Computed values

Q: What does PBEsol+D3(BJ) give for Ga4B2As3Sb3 (space group P3m1, no. 156)?
A: The calculated bandgap is 0.0 eV.

Experiment gives Ca3NAs (Pnma) a volume of 21.54 Å³/atom (diffraction).
Q: What does HSE give for Ca3NAs (space group P6_3/mmc, no. 194)?
A: The atomic volume is 22 Å³/atom.

Q: What does B3PW91 give for Ga2AlBP4 (space group P-42m)?
A: The calculated bandgap is 2.2 eV.

Task: estimate the HISS result for LiFeF4 (space group I-4).
Answer: net spin moment 0.8 Bohr magnetons per atom

Task: estimate the GGA-PBEsol result for NbCo2Si2 (space group I4/mmm, no. 139).
Answer: formation energy -0.6 eV per atom

Q: What does LDA give for MgCd2STe2 (space group I-4m2)?
A: The elastic stiffness constant C13 is 43.43 GPa, the elastic stiffness constant C33 is 60.45 GPa, the elastic stiffness constant C44 is 18.71 GPa, the polycrystalline Poisson's ratio ν (Hill average) is 0.367, the vL (polycrystal) is 3.688 km/s and the shear sound speed (polycrystalline) is 1.691 km/s.

Task: estimate the GGA-PBEsol result for NbTiZr2N4 (space group I4/mmm, no. 139).
Answer: lowest optical phonon frequency at Γ (imaginary shown as negative) 168.4 cm^-1

Task: estimate the HSE result for InAl3P4 (space group Amm2) (at 1.5 GPa).
Answer: atomic volume 21 Å³/atom

Q: What does MACE-MPA-0+D3(BJ) (machine-learned potential) give for BiScSe2Cl2 (space group Cm, no. 8)?
A: The formation energy is -1.4 eV per atom.

Task: estimate the HSE result for Zn2GeSiN4 (space group I-4, no. 82) (-1% (001) biaxial strain).
Answer: calculated bandgap 4.1 eV

Task: estimate the MACE-MPA-0+D3(BJ) (machine-learned potential) result for TiLaNO2 (space group I2_12_12_1, no. 24).
Answer: atomic volume 12 Å³/atom

Task: estimate the r²SCAN+rVV10 result for Ni2TiAs2 (space group P-3m1, no. 164).
Answer: electronic density of states near the Fermi level (within about 0.2 eV) 0.751 states/eV per atom